Calculations on Ir3Ni (space group P4/mmm, no. 123) with r²SCAN yield an elastic Debye temperature of 436.4 K.
Calculations on PtCu2W (space group P4/mmm, no. 123) with PET-OMat-S (machine-learned potential) yield a lowest optical phonon at the zone centre (negative if imaginary) of 62.76 cm⁻¹.
With PET-OMat-S (machine-learned potential), we obtain for calcite (calcium carbonate) a volume of 12.7 Å³/atom. Measurements on it find a volume of 12.27 Å³/atom (diffraction).
With GGA-PBE, we obtain for layered LiCoO2 (space group R-3m) (at 5 GPa) a mean electron mass of 1.58 m_e.
Calculations on AlAg2Ti (space group P4mm, no. 99) with EAM (force field) yield a volume of 17.3 Å³/atom.
Calculations on CsCl-type RuZr (pressure: 6 GPa) with PET-OMat-S (machine-learned potential) yield a volume of 17.0 Å³/atom. Experiment gives RuZr (Pm-3m) at ambient pressure a volume of 17.21 Å³/atom (diffraction).
Calculations on AlBAs2 (space group R3m, no. 160) (pressure: 15 GPa) with PBE+D3(BJ) yield a volume of 15.9 Å³/atom.
Calculations on rock-salt YAs (space group Fm-3m) with PET-OMAD-S (machine-learned potential) yield a bulk modulus of 85 GPa.